First-principles data

Pb(OH)3 in P1 by r2SCAN → density 5.91 g/cm³, energy above competing phases 9 meV/atom, cohesive energy 3.68 eV/atom
AlSiO2(PO4) in P1 by r2SCAN → density 2.62 g/cm³, cohesive energy 6.05 eV/atom
Sc2Mn4SiP2 in Amm2 by r2SCAN → density 4.94 g/cm³, cohesive energy 4.40 eV/atom, states at Fermi level 0.41 per eV per atom
ordered Ba0.5Sr0.5InGe in P63/mmc by r2SCAN → shear modulus 26 GPa, Young's modulus 64 GPa
Ra2TiTcO6 (radium titanium technetium oxide) in Amm2 by r2SCAN+U → computed band gap 1.37 eV
K2SiO3 in Cmcm by r2SCAN → magnetic moment 0.00 μB per atom
RbCuRu2O6 in Cmcm by r2SCAN+rVV10 → density 4.92 g/cm³, energy above competing phases 65 meV/atom, cohesive energy 4.72 eV/atom, states at Fermi level 0.39 per eV per atom
Mg4P2Te in R-3m by r2SCAN+rVV10 → density 3.21 g/cm³, energy above competing phases 31 meV/atom, cohesive energy 3.25 eV/atom
LiCuTiBr6 (lithium copper titanium bromide) in P1 by HSEsol → computed band gap 1.88 eV
TiReP (titanium rhenium phosphide) in Pnma, no spin by r2SCAN → computed band gap 0.00 eV
WOCl3 in C2/m by PBE → formation energy -1.16 eV per atom; vs expt.: WOCl3 (phase not stated): formation enthalpy -694.1 kJ/mol (single crystal)
KLi6MoO6 in R-3m by r2SCAN (remark: the magnetic order is undecided) → largest atomic moment 0.55 μB, magnetisation 0.08 T, lead of parallel spins over the best other order 0.0 meV per magnetic atom
Hg2SnSe4 (mercury tin selenide) in Pmn21 by r2SCAN+rVV10 → shear modulus 14 GPa, Young's modulus 36 GPa
Mn3Ti3O8 (manganese titanium oxide) in Imm2 by r2SCAN+U → magnetic moment 0.00 μB per atom
Ca3Mn2As2F4 in I4/mmm by r2SCAN → formation energy -2.73 eV per atom
Cs2CuAlCl6 (cesium copper aluminum chloride) in I-42m by PBE → magnetic moment 0.00 μB per atom
Y3BiO4Br4 in P4mm by r2SCAN+rVV10 → shear modulus 29.2 GPa, Young's modulus 70.8 GPa
Na4CrSe2Br3 in P63/mmc by r2SCAN+rVV10 → volume 23.0 Å³ per atom
LaPdGe3 (lanthanum palladium germanide) in I4mm by PBE → density 7.43 g/cm³, energy above competing phases -13 meV/atom, cohesive energy 4.52 eV/atom, states at Fermi level 0.25 per eV per atom
Mn2NiGaC (manganese nickel gallium carbide) in P4/mmm by r2SCAN → computed band gap 0.00 eV
RbTaOF4 in C2 by r2SCAN+rVV10 → bulk modulus 34 GPa
CuNiF4 (copper nickel fluoride) in P21/c by r2SCAN → volume 10.2 Å³ per atom
Pb3Te2Br2 in R-3m by optB86b-vdW → volume 34.7 Å³ per atom
CoRhF6 in P-1 by r2SCAN+U → volume 12.2 Å³ per atom
CsCu4Sb2 in Cmmm by r2SCAN+rVV10 → formation energy -0.10 eV per atom
CrVF5 (chromium vanadium fluoride) in C2/c by r2SCAN+U → density 3.59 g/cm³
Pd2AlSi (palladium aluminum silicide) in P21 by r2SCAN → bulk modulus 172 GPa
Li3PtBi intermetallic in R3m by r2SCAN → formation energy -0.52 eV per atom
NbAsO4 in Pna21 by r2SCAN → formation energy -2.18 eV per atom
orthorhombic KCaCl3 by DD-r2SCANH → computed band gap 9.12 eV
BaZrS3 (barium zirconium sulfide) in Pm-3m by HSE06 → computed least direct gap 1.65 eV; vs expt.: BaZrS3 (distorted perovskite, Pnma): band gap 1.81 eV (ceramic, 300 K, photoluminescence)
TcN in P42/mmc by PBE → volume 11.2 Å³ per atom